DFT results

## tetragonal Ru₃RhSn₈ in P422, no. 89
r²SCAN results
density: 9.568 g/cm³
mean distance to the nearest neighbour: 2.785 Å
lattice constant a: 6.398 Å
lattice constant c: 5.748 Å
mean distance from Ru to its 10 nearest neighbours: 2.806 Å
mean distance from Rh to its 10 nearest neighbours: 2.819 Å

## rhombohedral Al₄P₃As in R3m, no. 160, -0.5% biaxial strain parallel to (0001)
r²SCAN results
lowest optical phonon at the zone centre (negative if imaginary): 74.68 cm⁻¹
mean lattice thermal conductivity at 300 K: 58.64 W/(m K)
lattice thermal conductivity across the c axis at 300 K: 70.26 W/(m K)
mean lattice thermal conductivity at 300 K with a single isotope of each element: 58.64 W/(m K)

## Ni2AlSi2 in P-3m1
OFR2 results
volume: 12 Å³/atom

## cubic CaLaAgGa in F-43m, no. 216
r²SCAN results
energy of formation: -0.5 eV/atom

## monoclinic ScCuO₂ in C2/m, no. 12
CAM-B3LYP results
computed band gap: 6.8 eV
expt.: ScCuO2 (phase not stated): optical gap = 3.3 eV

## MgZnSi2As4 in Pc
r²SCAN results
static permittivity: 12

## tetragonal Pt₂CoAl₃ in P4/mmm, no. 123
vdW-DF3-opt1 results
remark: without LO-TO splitting
top optical phonon: 345 cm-1

## triclinic LiS in P-1, no. 2, constrained to the LiSe lattice
r2SCANh results
computed band gap: 2.9 eV

## tetragonal ScCo₂BSi in I4mm, no. 107
HSE06 results
bulk modulus: 192 GPa

## tetragonal Al₂AsSb in P-4m2, no. 115, uniaxial strain ∥ [110]: -1.5%
r²SCAN results
volume: 26 Å³/atom

## tetragonal Y₃PdAg₂ in P4/mmm, no. 123, constrained to the Sc₃PdAg₂ lattice
HSE06 results
computed band gap: 0.0 eV

## tetragonal HgSnBi₂ in I-42d, no. 122
PBEsol results
remark: without LO-TO splitting
top optical phonon: 144 cm-1

## tetragonal GaAl₄Sb₅ in I-4m2, no. 119
PET-OMAD-S (machine-learned potential) results
remark: without LO-TO splitting
top optical phonon: 338 cm-1

## rhombohedral Zn₂Ni₃In in R-3m, no. 166
LDA results
volume: 13 Å³/atom

## hexagonal ScPt₂Zn₃ in P6/mmm, no. 191, -0.5% biaxial strain parallel to (0001)
r²SCAN results
lowest optical phonon at the zone centre (negative if imaginary): 42.79 cm⁻¹

## orthorhombic CsYCdSe₃ in Cmcm, no. 63
r2SCAN50 results
computed band gap: 5.6 eV
expt.: optical gap = 2.54 eV (for light along the 11.1 Å axis, at an unstated temperature, by optical absorption, on a single crystal)

## monoclinic RbK₃AuICl₂ in Pm, no. 6
MACE-MPA-0 (machine-learned potential) results
volume: 39 Å³/atom

## tetragonal IrAgCu₂ in P4/mmm, no. 123, at a pressure of 2.5 GPa
PBEsol results
remark: without LO-TO splitting
top optical phonon: 238 cm-1

## orthorhombic NbPSe in Immm, no. 71
r²SCAN results
energy of formation: -0.8 eV/atom

## monoclinic CaP₂O₆ in C2/m, no. 12
r²SCAN results
volume: 13 Å³/atom
expt.: CaP2O6 (Cc): volume = 12.78 Å³/atom (273 K, diffraction)

## orthorhombic WHfO₄ in Imm2, no. 44
r²SCAN results
remark: without LO-TO splitting
top optical phonon: 870 cm-1

## L12 Ni₃Pd
TPSS results
density of states within about 0.2 eV of the Fermi level: 1.515 states/eV per atom
mean Fermi velocity: 2.644 10⁵ m/s
spin polarisation near the Fermi level: -77.74 %
largest spin moment on one atom: 0.729 μB

## orthorhombic Ca₃ZnO₄ in Cmmm, no. 65, uniaxial strain ∥ [001]: -0.8%
r²SCAN results
lattice constant a: 6.561 Å
lattice constant b: 9.435 Å
lattice constant c: 3.277 Å
density: 4.086 g/cm³
mean distance to the nearest neighbour: 2.293 Å
shortest distance from Zn to its first shell of neighbours: 2.241 Å

## InAlO2 in Pna21
SevenNet-0 (machine-learned potential) results
shear modulus (Hill average): 26.90 GPa
Young's modulus (Hill average): 65.53 GPa
Poisson's ratio (Hill average): 0.218
longitudinal speed of sound in a polycrystal: 4.153 km/s
transverse speed of sound in a polycrystal: 2.494 km/s
elastic Debye temperature: 321.4 K